Computed values

In the lab, SiO2 (P6222) shows a volume of 13.23 Å³/atom (diffraction). high quartz (silicon(IV) oxide) was studied in rigid-ion Morse (force field), where its V/N equals 13.8 Å3/atom. Within r²SCAN, TiRhPtCu (Pmmm) (at 3 GPa) is found to have a V/N of 13.6 Å3/atom. AsCl3 (R-3) (at 6 GPa) was studied in vdW-DF, where its V/N equals 23.5 Å3/atom. NiPtCu6 (P4/nmm) was studied in EAM (force field), where its V/N equals 11.7 Å3/atom. CaAgGa3 (I-4m2) was studied in GGA-PBEsol, where its V/N equals 19.4 Å3/atom. Experiment gives TaRu (Pm-3m) at ambient pressure a volume of 16.19 Å³/atom (diffraction). Within PET-OMAD-S (machine-learned potential), B2 TaRu (Pm-3m) (under 3 GPa) is found to have a V/N of 15.3 Å3/atom. Within MACE-MPA-0 (machine-learned potential), YScSe (P4/nmm) (biaxially strained by -0.8% in the (001) plane) is found to have a V/N of 21.8 Å3/atom. Measurements on CoSe (P63/mmc) find a volume of 15.12 Å³/atom (diffraction). cobalt monoselenide (Fm-3m) was studied in GGA-PBEsol, where its V/N equals 14.2 Å3/atom. Within r2SCAN+rVV10, Ba2MnSeO6 (P4/mmm) (remark: not the ground state) is found to have a V/N of 12.6 Å3/atom. Within GGA-PBEsol, Sc3InGaN5 (Imm2) (biaxially strained by -3% in the (001) plane) is found to have a V/N of 10.7 Å3/atom. In the lab, PbSnO3 (Fd-3m) at ambient pressure shows a volume of 15.39 Å³/atom (diffraction). Within GGA-PBEsol, lead metastannate (Fd-3m) (under 4 GPa) is found to have a V/N of 14.5 Å3/atom. Within r2SCAN+rVV10, ZrSPo (Pnma) (+1% uniaxial strain along [100]) is found to have a V/N of 28.6 Å3/atom. Within r²SCAN, BeZn3S2Se2 (R3m) is found to have a V/N of 19.7 Å3/atom. Within GGA-PBEsol, Ag2CuIn2 (C2/m) is found to have a V/N of 18.1 Å3/atom. When C7H8N4S (P21) is measured, the volume is 10.49 Å³/atom (296 K, diffraction). Within HSE06+D3, C7H8N4S (P2_1) is found to have a V/N of 10.2 Å3/atom. chalcopyrite-type zinc tin antimonide (biaxially strained by -3% in the (110) plane) was studied in HSEsol+SOC, where its V/N equals 29.5 Å3/atom. As4Te5 (P2_1/m) was studied in HSE06+D3, where its V/N equals 33.4 Å3/atom. Within GFN1-xTB (tight binding), AlB6N7 (R3) is found to have a V/N of 10.1 Å3/atom. Within r²SCAN, KNiAu3C6N6 (P312) is found to have a V/N of 18.0 Å3/atom. Within PET-OMat-S (machine-learned potential), Y2Mn2Ga2Si (C2/m) is found to have a V/N of 19.0 Å3/atom. Within MACE-MPA-0+D3(BJ) (machine-learned potential), C3Se8 (P-1) (under 1 GPa) is found to have a V/N of 22.5 Å3/atom. Within GGA-PBEsol, Sr2Ti3O8 (C2/m) is found to have a V/N of 13.2 Å3/atom. Within r2SCAN+rVV10, Ni2AuCuSn4 (P-3m1) is found to have a V/N of 18.4 Å3/atom. titanium orthosilicate (Cmmm) was studied in rigid-ion Morse (force field), where its V/N equals 9.4 Å3/atom. Sc4ZrAg5 (P4/mmm) was studied in r2SCAN+SOC, where its V/N equals 19.9 Å3/atom. ordered Mn3Si1.5Ge0.5 (R3m) (under 12 GPa) was studied in MACE-MPA-0 (machine-learned potential), where its V/N equals 11.9 Å3/atom. Sc2S3 (Fddd) (+1.2% biaxial strain in the (001) plane) was studied in r2SCAN+D3(BJ), where its V/N equals 21.3 Å3/atom. Within HSE, Ti2Co3NiAl10 (Amm2) (+0.8% uniaxial strain parallel to [010]) is found to have a V/N of 13.5 Å3/atom. Within PET-OMAD-S (machine-learned potential), Lu4SeS3 (Cmmm) is found to have a V/N of 19.6 Å3/atom. Ta3Ag (Pm-3n) was studied in DFT-LDA, where its V/N equals 16.9 Å3/atom. Rh3PtAl4 (R-3m) was studied in r²SCAN, where its V/N equals 13.5 Å3/atom. Within GGA-PBEsol, MgInSnSb (P4mm) (-1.5% uniaxial strain parallel to [001]) is found to have a V/N of 24.6 Å3/atom.